compound  symmetry  case  experiment  method  remark  result
body-centered cubic elemental cadmium  -  -  -  PET-MAD-S 1.6 (machine-learned potential)  -  energy relative to the hcp structure 66.30 meV/atom
MgCd₂ZnS₄  P3m1, #156  -  -  PBEsol  -  lowest optical phonon at the zone centre (negative if imaginary) 33.02 cm⁻¹; mean electronic relative permittivity 5.566; long-wavelength refractive index (mean over directions) 2.359
SrBi₂O₆  P3̄1m, #162  +1.5% strain applied along the [0001] axis  -  HSE06@PBE  -  computed smallest direct gap 2.925 eV
TiSiC₂  P3m1, #156  -  -  PBEsol  -  formation energy -0.12 eV/atom
HgTe  F-43m  -  volume 33.70 Å³/atom (diffraction)  Stillinger-Weber (force field)  -  volume 33.7 Å³/atom
BaHfS3  P3m1  -  -  GW (G₀W₀@PBE)  -  computed band gap 2.46 eV
Ge  Cmcm  -  Ge (Fd-3m): volume 22.63 Å³/atom (298 K, diffraction)  SevenNet-l3i5 (machine-learned potential)  -  volume 25.8 Å³/atom
Mg₂Cd₂ZnHgTe₆  P1, #1  -  -  LDA  -  hole mass (harmonic mean over directions) 0.197 m_e; energy relative to the C2 order with 50% unlike pairs 0.297 meV/atom
Li2MnF4  Cmmm  -  -  MACE-MPA-0 (machine-learned potential)  without LO-TO splitting  highest zone-center phonon frequency 488 cm-1
GeBiInSe4  I-4m2  -  -  PBEsol  -  density of states within about 0.2 eV of the Fermi level 0.212 states/eV per atom
Ba₂SrTi₃O₉  Cmmm, #65  +1.2% strain applied along the [100] axis  -  r2SCAN  -  volume 12.6 Å³/atom
wurtzite zinc monoselenide  -  -  ZnSe (F-43m): shear modulus 29.1 GPa, Young's modulus 70.3 GPa  PBEsol  -  shear modulus (Hill average) 28.17 GPa; Young's modulus (Hill average) 73.88 GPa; elastic constant C11 105.1 GPa; elastic constant C12 50.03 GPa; elastic constant C13 38.19 GPa